Simulation summary

When cubic perovskite O3PbSn is calculated with PBEsol, the volume is 13.5 Å³/atom. In experiments on O3PbSn (Fd-3m), the volume is 15.39 Å³/atom (diffraction).
We ran PBEsol on Ni2PrSi3 in P6/mmm and found that its volume is 14.2 Å³/atom.
When O7Pb3Sn2 in I4/mmm (under an applied pressure of 10 GPa) is calculated with SevenNet-l3i5 (machine-learned potential), the volume is 14.0 Å³/atom.
We ran rigid-ion Morse (force field) on Ge3O8Sn in Immm and found that its volume is 10.0 Å³/atom.